First-principles data

| crystal | space group | case | lab value | functional | remark | calculated bandgap [eV] |
|---|---|---|---|---|---|---|
| WAl2 | No. 63 | P = 1.5 GPa | - | DFT-PBEsol | - | 0.00 |
| InAl2P2As | I-4m2 | - | - | DFT-HSE06 | - | 2.20 |
| Ca3Mg2Cu2As4 | No. 164 | - | - | SCAN | - | 0.53 |
| RuPtO4 | No. 65 | - | - | HSEsol | doubtful: the cells may be in different spin or electronic states, so their differences needn't come from the stated change | 0.00 |
| ordered HfS0.5Se1.5 | No. 12 | - | HfS0.5Se1.5 (alloy, P-3m1): band gap = 1.35 eV (300 K, optical absorption edge) | HSE06+D3(BJ) | - | 1.23 |
| ordered Ge0.125Si0.875C | No. 115 | - | - | DFT-HSE06 | - | 2.22 |
| La2RuTe | No. 166 | - | - | DFT-PBEsol | - | 0.00 |
| PbCd2Hg2Se5 | No. 119 | - | - | SCAN0 | - | 1.38 |
| Ag4Co | No. 87 | - | - | DFT-PBEsol | - | 0.00 |
| ordered NbSi0.25Ge0.75Se | No. 121 | - | - | rVV10 | - | 0.00 |
| SnCSi | No. 164 | - | - | DFT-r2SCAN | - | 0.00 |
| MgSi2 | No. 166 | with the lattice vectors of MgGe2 | - | DFT-r2SCAN | - | 0.00 |
| Na2SnCl6 | No. 162 | - | - | DFT-HSE06 | - | 3.79 |
| ordered Mg0.5Zn0.5Te | No. 160 | - | - | vdW-DF3-opt1 | - | 1.23 |
| KTe | No. 55 | - | - | DFT-HSE06 | - | 1.47 |
| ordered Cs0.25K0.25Rb0.5LiTe | No. 107 | - | - | r2SCAN+D4 | - | 2.91 |
| orthorhombic BaTiO3 | - | strained +1.5% in shear between [001] and [010] | unstrained BaTiO3 (P4mm): band gap = 3.1 eV (single crystal) | DFT-HSE06 | - | 3.68 |
| ZnSnO3 | No. 161 | with the lattice vectors of CdSnO3 | unstrained ZnSnO3 (R3c): band gap = 3.4 eV | SCAN | - | 1.18 |
| NiTe | No. 166 | +1% strain applied along the [1-100] axis | - | HSE12s+SOC | - | 0.00 |
| Ge2BiInSe5 | No. 8 | - | - | DFT-HSE06 | - | 0.82 |
| ordered Mg0.4Hg0.2Zn0.4Te | No. 160 | - | - | MN12-SX | - | 1.40 |
| Fr2Ga2P2O | No. 12 | - | - | DFT-HSE06 | - | 1.84 |
| Be3Zn3S5Se | No. 156 | +2% (0001) biaxial strain | - | DFT-HSE06 | - | 3.30 |
| LiGeNO | No. 59 | - | - | SCAN+rVV10 | doubtful: the cell isn't fully relaxed | 2.49 |